Simulation summary

Nb6AlGaC2 (Amm2, orthorhombic) by PBEsol => DOS within ~0.2 eV of E_F 0.433 states/eV per atom
InGaAl8As4P6 (Pm, monoclinic), -0.75% biaxial strain in the (001) plane by PET-OMAD-S (machine-learned potential) => energy relative to the unstrained structure 1.207 meV/atom, half-trace of the in-plane stress tensor (compression negative) -1.209 GPa
Zr3Ga4 (Immm, orthorhombic) by r²SCAN => E_form -0.67 eV per atom
Au3BiTe4 (I4/mmm), on the lattice of In3BiTe4 by PBEsol (remark: doubtful) => DOS within ~0.2 eV of E_F 0.668 states/eV per atom
V2CrN (P63/mmc, hexagonal) by PBEsol+DMFT => largest long-lived d-shell local moment in the paramagnetic state 1.154 μB, largest unscreened (instantaneous) d-shell local moment 2.462 μB, ratio of the quasiparticle effective mass to the band mass 1.734
kesterite-type Cu2ZnSnS4 by PBEsol => E_form -0.49 eV per atom [experimental value: formation enthalpy -468 kJ/mol (at 298 K, by reaction calorimetry from simple sulphides)]
Li2TeF6 (P-31m, trigonal), P-31m order with 33% unlike pairs by r²SCAN => E_form -2.17 eV per atom
Bi5SbS4Te5 (P3m1, trigonal), -1% biaxial strain in the (0001) plane by rev-vdW-DF2 => energy relative to the unstrained structure 1.472 meV/atom, half-trace of the in-plane stress tensor (compression negative) -0.771 GPa